PET-OMat-S (machine-learned potential) gives MgZrO3 (space group I4/mcm) a volume per atom of 12.7 Å³/atom. PBEsol predicts that FeZn3C4 (space group Immm) (at 12 GPa) has a volume per atom of 9.2 Å³/atom. PET-MAD-S 1.6 (machine-learned potential) predicts that NaAg$_3$I$_4$ (space group P$\bar{4}$3m) ((001) biaxial strain, ε = -1.5%) has a volume per atom of 37.2 Å³/atom. LDA predicts that CuPt-ordered Ga$_{0.5}$Al$_{0.5}$As (space group R3m) (under an applied pressure of 0.5 GPa) has a volume per atom of 22.1 Å³/atom. PBE predicts that Li$_2$NbBiO$_6$ (space group R$\bar{3}$) has a volume per atom of 11.6 Å³/atom. PBE predicts that In$_2$CS (space group P3m1) has a volume per atom of 21.4 Å³/atom. rigid-ion Morse (force field) gives Ruddlesden-Popper strontium orthostannate (space group I4/mmm) ((001) biaxial strain, ε = +1%) a volume per atom of 15.2 Å³/atom. PBEsol gives kyawthuite (bismuth antimonate) (space group C2/c) ((001) biaxial strain, ε = -1%) a volume per atom of 12.9 Å³/atom. In experiments on unstrained BiSbO4 (C2/c), the volume is 12.86 Å³/atom (293 K, diffraction). PBE predicts that Ni$_2$Si$_3$ (space group P$\bar{3}$m1) has a volume per atom of 12.9 Å³/atom. WC predicts that half-Heusler MnPtSn (space group F-43m) has a volume per atom of 19.2 Å³/atom. As measured, MnPtSn (F-43m) has a volume of 20.47 Å³/atom (diffraction). PBE+D3(BJ) predicts that iridium diselenide (space group P$\bar{3}$m1) has a volume per atom of 19.4 Å³/atom. As measured, IrSe2 (Pnma) has a volume of 19.35 Å³/atom (diffraction). PET-OMat-S (machine-learned potential) gives ordered TiSi$_{0.75}$Ge$_{0.25}$ (space group P2/m) ((001) biaxial strain, ε = +2.4%) a volume per atom of 15.5 Å³/atom. LDA gives ZrMoS$_8$ (space group P422) a volume per atom of 18.0 Å³/atom. PBE gives ordered NiGe$_{0.25}$Si$_{0.75}$ (space group P2$_1$) ((001) biaxial strain, ε = -4.5%) a volume per atom of 12.3 Å³/atom. PBE predicts that B2 NiMn (space group Pm$\bar{3}$m) has a volume per atom of 12.4 Å³/atom. When NiMn (Pm-3m) is measured, the volume is 13.23 Å³/atom (diffraction). PBE predicts that Zn₄SSeTe₂ (space group Pm, no. 6) (at 1.5 GPa) has a volume per atom of 24.7 Å³/atom. PBE predicts that NiPb$_3$P$_4$ (space group I$\bar{4}$2m) ((100) biaxial strain, ε = +1%) has a volume per atom of 26.3 Å³/atom. MEAM (force field) gives Mn$_2$Fe$_2$CoNi$_3$ (space group P4mm) (under an applied pressure of 20 GPa) a volume per atom of 10.5 Å³/atom. r2SCAN+rVV10 predicts that SbNiS$_3$ (space group C2/m) (under an applied pressure of 3 GPa) has a volume per atom of 18.5 Å³/atom. PBE predicts that K$_2$PbSnCl$_6$ (space group P4/mmm) has a volume per atom of 35.9 Å³/atom. PBEsol gives RuCo$_2$ (space group P$\bar{3}$m1) (remark: not the ground state) a volume per atom of 11.5 Å³/atom. PBEsol predicts that SnCO$_4$ (space group Cc) ((001) biaxial strain, ε = -2%) has a volume per atom of 11.6 Å³/atom. PBE predicts that Zn2SSe (space group P-4m2) has a volume per atom of 21.8 Å³/atom. PBE+U gives Na$_2$V$_4$O$_9$ (space group C2/m) a volume per atom of 12.4 Å³/atom.